According to HSE03, KNaMg2As2 (space group P4mm) has a calculated smallest direct gap of 1.549 eV.
According to LDA, VWHf<sub>2</sub>O<sub>8</sub> (space group Cmmm) (under biaxial strain of -1% in the (100) plane) has a density of states within about 0.4 eV of the Fermi level of 0.513 states/eV per atom, a spin polarisation near the Fermi level of 47.95 % and a largest spin moment on one atom of 2.172 μB.
According to PBE, wurtzite InP (space group P6<sub>3</sub>mc) has a volume of 26.4 Å³ per atom. Measurements on InP (F-43m) find a volume of 25.27 Å³/atom (diffraction).
At the PBEsol level, ordered PbSe<sub>0.6</sub>Te<sub>0.4</sub> (space group C2/m) (under biaxial strain of -1% in the (001) plane) shows a lattice constant a of 14.49 Å, a lattice constant b of 4.369 Å, a lattice constant c of 10.88 Å, a density of 8.473 g/cm³, a mean distance to the nearest neighbour of 3.070 Å and a shortest distance from Se to its first shell of neighbours of 3.034 Å.
At the PBEsol level, beta-tridymite SiO2 (space group P63/mmc) (-2.4% biaxial strain in the (0001) plane) shows a lattice constant a of 5.133 Å, a lattice constant c of 8.743 Å, a density of 2.001 g/cm³, a mean distance to the nearest neighbour of 1.593 Å, a shortest distance from Si to its first shell of neighbours of 1.590 Å and a longest distance from Si to its first shell of neighbours of 1.608 Å. As measured, unstrained SiO2 (high tridymite, P63/mmc) has a density of 2.2 g/cm³ (given as specific gravity). As measured, unstrained SiO2 (tridymite, P63/mmc) has a = 5.046, c = 8.256 Å.
According to PBE+U, LiNiO4Sb (space group Imma) has a lattice constant a of 6.036 Å, a lattice constant b of 6.200 Å and a lattice constant c of 8.631 Å.
At the PBEsol level, Cu2O (space group Pn-3m) (+2.4% biaxial strain in the (001) plane) shows a lowest optical phonon at the zone centre (negative if imaginary) of 60.43 cm⁻¹.
At the PBE level, Co<sub>2</sub>RuTa (space group P4/mmm) shows a resistivity times mean free path, ρλ (in the basal plane) of 7.320 10⁻¹⁶ Ω m² and a resistivity times mean free path, ρλ (along c) of 5.807 10⁻¹⁶ Ω m².